Experimentally, BN (hexagonal (layered), P63/mmc) has a smallest direct gap of 6.42 eV (film, 300 K, photocurrent excitation spectroscopy). We ran r2SCAN+D3(BJ) on cubic boron nitride (+2% uniaxial strain along [001]) and found that its theoretical minimum direct energy gap is 9.425 eV.